r2SCAN gives Ge2Sn4Se5Te (P3m1) (biaxially strained by -1.5% in the (11-20) plane) a calculated VBM–CBM gap of 0.20 eV.
HSE06 predicts that CoRuTiP2 (I-4m2) (in the ScRuCoP2 lattice) has a calculated VBM–CBM gap of 0.00 eV.
HSE06 predicts that ZnS (P63mc) (+1% [1-100] uniaxial strain) has a calculated VBM–CBM gap of 3.24 eV. As measured, ZnS (sphalerite, F-43m) has a band gap of 3.8 eV (p-type).
HSE06 predicts that B1 InN (-0.5% [111] uniaxial strain) has a calculated VBM–CBM gap of 1.06 eV. Experiment gives unstrained InN (P63mc) a band gap of 0.7 eV (photoluminescence).
LDA gives AuSrSb (P-6m2) a calculated VBM–CBM gap of 0.00 eV.
evGW0@r2SCAN predicts that CdAg2GeTe2Se2 (C2) (biaxially strained by +0.75% in the (100) plane) has a calculated VBM–CBM gap of 0.55 eV.
PBEsol gives NaGeSb (P63mc) a calculated VBM–CBM gap of 0.00 eV.
PBEsol predicts that AlCuW (Imma) (in the TaCuAl lattice) has a calculated VBM–CBM gap of 0.00 eV.
LC-ωPBE predicts that MgTe (R3m) has a calculated VBM–CBM gap of 7.84 eV. Experimentally, MgTe (phase not stated) has a band gap of 3.49 eV.
MS0 gives SrMgAgAl2 (Imm2) (on the lattice of SrMgInAl2) a calculated VBM–CBM gap of 0.00 eV.
r2SCAN+rVV10 gives SnSi11 (Pmm2) (in the GeSi11 lattice) a calculated VBM–CBM gap of 0.23 eV.
PBE0-1/3 predicts that K3RbSeSO6 (P3m1) has a calculated VBM–CBM gap of 7.23 eV.
HSE06 predicts that TiRuFeGe (F-43m) has a calculated VBM–CBM gap of 1.33 eV.
sX-LDA gives AlGa3AsSb3 (Cm) a calculated VBM–CBM gap of 0.59 eV.
HSE06 gives HfWCu4 (F-43m) a calculated VBM–CBM gap of 0.00 eV.
DD-r2SCANH gives SnCoF6 (R-3) a calculated VBM–CBM gap of 6.64 eV.